A neutral silver antisite on the copper site in Ag1 As1 Cu1 O4 (I-4) (pure-element reservoirs, 28-atom supercell) was studied in MACE-MPA-0 (machine-learned potential), where its E_form equals 0.95 eV.

Bi2 Rh1 Y1 (C2/m) was studied in SOGGA (remark: doubtful: it includes the strain energy of another functional's geometry), where its E_form equals -0.59 eV/atom.

The (010) surface of Zr2IrP (P21/m) (3.8 Å film) was studied in PBEsol, where its vacuum work function equals 3.78 eV.

Ba5 Mg1 Sr4 (P4/mmm) was studied in vdW-DF-cx, where its density of states N(E) averaged over approximately EF ± 0.2 eV equals 1.247 states/eV per atom.

A carbon dopant on a nitrogen site in Al3 Ga1 N4 (I-42m) (1-in-20 replacement) was studied in PBEsol, where its theoretical widest gap in the density of states around EF equals 2.455 eV and its theoretical energy gap between occupied and unoccupied states equals 0.163 eV. When Al3 Ga1 N4 (alloy, P63mc) is measured, the band gap is 5.2 eV (film, doped, 295 K, photoluminescence).

The (11-20) surface of SrMgPd2 (R-3m) (6.8 Å film) was studied in r²SCAN, where its density of states N(E) averaged over approximately EF ± 0.2 eV equals 0.482 states/eV per atom.

The (10-11) surface of Li2CaAg2As2 (R-3m) (3.7 Å film) was studied in SCAN+rVV10 (remark: doubtful: it includes the strain energy of another functional's geometry), where its surface energy equals 1.10 J/m².

A neutral zinc antisite on the lanthanum site (next to 4 Si and 3 Zn) in La2 Si1 Zn1 (P21/m) (pure-element reservoirs, 32-atom supercell) was studied in BEEF-vdW (remark: doubtful: it includes the strain energy of another functional's geometry), where its E_form equals 1.86 eV.

Within PBEsol, B4 Mg2 Rh5 (Fmmm) is found to have an incompressibility of 178 GPa.

CaHf2Ir2 (I4/mmm) was studied in PBEsol, where its density of states N(E) averaged over approximately EF ± 0.2 eV equals 0.647 states/eV per atom, its G_Hill equals 35.09 GPa, its isotropic Young's modulus in the Voigt–Reuss–Hill (VRH) scheme equals 96.69 GPa, its C11 equals 161.8 GPa, its C12 equals 118.9 GPa and its C13 equals 105.0 GPa.

Within HSE06+D3, Hf3 S4 Se6 Zr2 (Cm) is found to have a mean interlayer spacing ⟨d⟩ of 6.234 Å.

Within r²SCAN, Al1 Ga2 N3 (C2221) is found to have an a-axis length of 4.452 Å, a b-axis length of 13.36 Å, a c of 4.457 Å, a crystal density of 5.221 g cm⁻³, a mean nearest-neighbor separation of 1.908 Å and a shortest interatomic distance of 1.888 Å.

Within SevenNet-0 (machine-learned potential), the (11-20) facet of As1 O6 Pb1 V1 (P312) (film thickness 7.5 Å) is found to have a surface energy of 0.46 J/m².

Within LDA, the (100) facet of Mo4 V1 (C2/m) (film thickness 12.6 Å) (remark: doubtful: it includes the strain energy of another functional's geometry) is found to have a surface energy of 3.26 J/m².

Within r²SCAN, neutral oxygen at an interstitial site in P1 Pt8 Y2 (Cm) (33-atom supercell) is found to have a density of states N(E) averaged over approximately EF ± 0.4 eV of 0.405 states/eV per atom.

A neutral vacant silver site in Ag1 Sc1 Zn2 (Fm-3m) (pure-element reservoirs, 32-atom supercell) was studied in PBEsol, where its E_form equals 2.09 eV.

The (101) facet of Ca3 Mg4 (I4/mmm) (film thickness 11.1 Å) was studied in PBEsol, where its surface energy equals 0.73 J/m².

Within WC, a lead dopant on a gallium site in digallium pentatelluride (I4/m) (1-in-16 replacement) (remark: doubtful: it includes the strain energy of another functional's geometry) is found to have a substitution energy E_sub of 0.99 eV.

A niobium dopant on a hafnium site in Al5 Hf1 Ir1 (P4/mmm) (1-in-4 replacement) was studied in r²SCAN, where its density of states N(E) averaged over approximately EF ± 0.4 eV equals 0.342 states/eV per atom.

S2 Te3 Y6 Zn1 (C2/m) was studied in HISS, where its density of states N(E) averaged over approximately EF ± 0.4 eV equals 0.310 states/eV per atom.

Within HSE12s, WPt2Ge3 (Pmc21) is found to have a density of states N(E) averaged over approximately EF ± 0.4 eV of 0.181 states/eV per atom.

As1 Pd4 Ru4 Sb3 (P-43m) was studied in r2SCAN+SOC, where its theoretical VBM–CBM gap equals 0.00 eV.

The (11-20) surface of wurtzite AlAs (P63mc) (6.0 Å film) was studied in HSE06@PBE, where its electron affinity χ equals 4.14 eV. Experiment gives AlAs (F-43m) an electron affinity of 3.5 eV (300 K).

Within HSE06, the (110) surface of Sr2Ta2O7 (C2/m) (16.7 Å film) is found to have an electron affinity χ of 1.57 eV.